{"compound": "HgCd3Te4", "space_group": "I-42m", "method": "r²SCAN", "bulk modulus B0 [GPa]": 40}
{"compound": "rhodochrosite (MnCO3)", "space_group": "R-3c", "method": "r2SCAN+U+rVV10", "bulk modulus B0 [GPa]": 115, "experimental value": "bulk modulus 108 GPa (compression equation of state)"}
{"compound": "Hf3Se2", "space_group": "P63/mmc", "method": "r2SCAN+rVV10", "bulk modulus B0 [GPa]": 133}
{"compound": "Ta2As4O11", "space_group": "P-1", "method": "r²SCAN", "bulk modulus B0 [GPa]": 36}
{"compound": "orthorhombic Zr3GaO", "space_group": "Cmcm", "method": "r2SCAN+rVV10", "bulk modulus B0 [GPa]": 156}
{"compound": "YInS3", "space_group": "Pnma", "method": "r²SCAN", "bulk modulus B0 [GPa]": 78}
{"compound": "orthorhombic TiTe5", "space_group": "Cmcm", "method": "r2SCAN+D4", "bulk modulus B0 [GPa]": 24}
{"compound": "ErPdP", "space_group": "Pnma", "method": "r²SCAN", "bulk modulus B0 [GPa]": 130}
{"compound": "half-Heusler ScNiSb", "method": "r2SCAN+rVV10", "bulk modulus B0 [GPa]": 116}
{"compound": "tetragonal Ga2GeTe", "space_group": "I-42d", "method": "GGA-PBEsol", "bulk modulus B0 [GPa]": 52}
{"compound": "monoclinic TlLu7Y8O16(O2)8", "space_group": "Cm", "method": "r²SCAN", "bulk modulus B0 [GPa]": 163}
{"compound": "BaLaAlO4", "space_group": "P212121", "method": "r2SCAN+rVV10", "bulk modulus B0 [GPa]": 118}